Lu₃LaS₈ [P1, triclinic]; hybrid DFT (HSE06); calculated band gap: 2.8 eV
Sn₄CuPd₂ [R3̄m, rhombohedral]; MACE-MPA-0 (machine-learned potential); formation energy per atom: -0.3 eV/atom
Al₄PtRu₃ [Pmmm, orthorhombic], with the lattice vectors of Ru₃NiAl₄; DFT (r2SCAN); room-temperature resistivity: 8 μΩ-cm
SnLi₂O₃ [Cmmm, orthorhombic], uniaxial [100] strain of +2.4%; hybrid DFT (HSE06); frequency of the lowest Γ-point optical mode (negative values denote imaginary frequencies): 227.4 cm^-1
SnGe₄Se₄Te [R3m, rhombohedral], (0001)-plane biaxial strain: -0.75%; DFT (r2SCAN); frequency of the lowest Γ-point optical mode (negative values denote imaginary frequencies): 33.34 cm^-1
AuNiTi₄ [P4/mmm, tetragonal]; DFT (r2SCAN) (remark: without LO-TO splitting); highest optical phonon frequency at Γ: 318 cm^-1
Ga₂ZnO₄ [Cmcm, orthorhombic]; DFT (PBEsol) (remark: without LO-TO splitting); highest optical phonon frequency at Γ: 650 cm^-1 [measured: Ga2ZnO4 (Fd-3m): highest zone-centre phonon 706 cm⁻¹ (powder, Raman)]
HgGeSb₂ [R3̄m, rhombohedral]; BEEF-vdW; volume per atom: 27 A^3/atom
Tl₃Ca₃SeS₂Cl₃ [Cm, monoclinic]; rVV10; bulk elastic modulus: 28 GPa
Bi₆La₃SbAs₂ [C2/m, monoclinic], (010)-plane biaxial strain: -1%; r2SCAN+SOC; calculated band gap: 0.0 eV
Nb₂YK₃O₈ [P3̄m1, trigonal]; AM05; hole effective mass mh* harmonically averaged over directions: 3.123 m_0
ZnMgO₂ [P4̄m2, tetragonal]; PET-OMat-S (machine-learned potential); isotropic average of the lattice thermal conductivity tensor at 300 K: 29.75 W/(m K); κL (⊥ c, 300 K): 34.21 W/(m K); c-axis lattice thermal conductivity at 300 K: 20.81 W/(m K); average lattice thermal conductivity of the isotopically pure crystal at 300 K: 31.76 W/(m K)